crystal & space group & system & functional & volume [Å³ per atom] & experimental value \\
\hline
galena (PbS) & Fm-3m & - & PET-MAD-S 1.6 (machine-learned potential) & 26.8 & volume = 25.98 Å³/atom (200 K, diffraction) \\
tetragonal Mn3Co4Si & P4/mmm, no. 123 & - & r2SCAN & 11.3 & - \\
rhombohedral LaInTeSe & R3m, no. 160 & - & PBEsol & 32.7 & - \\
tetragonal HfZr2Zn3 & I4/mmm, no. 139 & I4/mmm-ordered, unlike-pair fraction 56% & PBEsol & 17.6 & - \\